Simulation summary

1. PbAl2TiO6 (P4/mmm): MACE-MPA-0 (machine-learned potential) C44 79.19 GPa, Poisson's ratio (Hill) 0.286, aggregate compressional wave velocity V<sub>P</sub> 6.597 km s⁻¹, polycrystalline transverse sound velocity 3.614 km s⁻¹, Debye temperature from elastic constants 549.8 K
2. SrAgAs (P63/mmc): PBE+D3(BJ) C44 31.03 GPa, Poisson's ratio (Hill) 0.233, aggregate compressional wave velocity V<sub>P</sub> 4.075 km s⁻¹, polycrystalline transverse sound velocity 2.405 km s⁻¹, Debye temperature from elastic constants 273.4 K; vs measured: Debye temperature = 220 K (single crystal, calorimetric, low-temperature Cp/T fit with T^3 and T^5 terms)
3. BaLi2 (P6/mmm): PET-OMat-S (machine-learned potential) C44 8.64 GPa, Poisson's ratio (Hill) 0.302, aggregate compressional wave velocity V<sub>P</sub> 2.599 km s⁻¹, polycrystalline transverse sound velocity 1.385 km s⁻¹, Debye temperature from elastic constants 137.6 K
4. Ni<sub>3</sub>Pt<sub>3</sub>GeSi<sub>2</sub> (P-6, No. 174): PET-OMat-S (machine-learned potential) C44 78.31 GPa